Simulation summary

monoclinic MnP4O12 [P21] was studied in r2SCAN+U, where its me* along a equals 3.5 m_e and its electron effective mass along the b axis equals 34 m_e.

Within r2SCAN+U, Pb2CeMnO6 [C2/m] is found to have a net magnetic moment μ of 0.0 μB/atom.

As measured, Ca2CoSi2O7 (P-421m) has a Néel temperature of 6 K. Within r2SCAN+U, tetragonal Ca2CoSi2O7 [P-421m] is found to have a Néel point of 6.7 K, a mean-field estimate of the ordering temperature of 13 K, a θCW of -13 K, a magnon bandwidth W of 2.3 meV, a maximum spin-wave velocity of 1.3 km s⁻¹ and a smallest spin wave velocity of 0.15 km s⁻¹.

Within r2SCAN+rVV10, NaLi2TlBr6 [R3] is found to have an energy offset between the first and second valence bands of 0.00 eV.